Calculated properties

Calculations on Rb2SnBr3I3 [Fmm2] (on the lattice of Cs2SnBr3I3) with r²SCAN yield a computed lowest direct band-gap energy E_dir of 0.834 eV.
With B3LYP, we obtain for Bi8Te9 [#166] ((0001) biaxial strain, ε = -1%) (remark: doubtful) a computed lowest direct band-gap energy E_dir of 0.333 eV.
Calculations on MoWSe4 [#187] ((0001) biaxial strain, ε = -0.75%) with HSE06@PBE yield a computed lowest direct band-gap energy E_dir of 2.056 eV. As measured, unstrained MoWSe4 (alloy, P63/mmc) has a smallest direct gap of 1.6 eV (80 K, reflectance).
Calculations on 6H-SiC [#186] with mBJ yield a computed lowest direct band-gap energy E_dir of 4.102 eV. Measurements on SiC (3C, F-43m) find a smallest direct gap of 6.0 eV (298 K).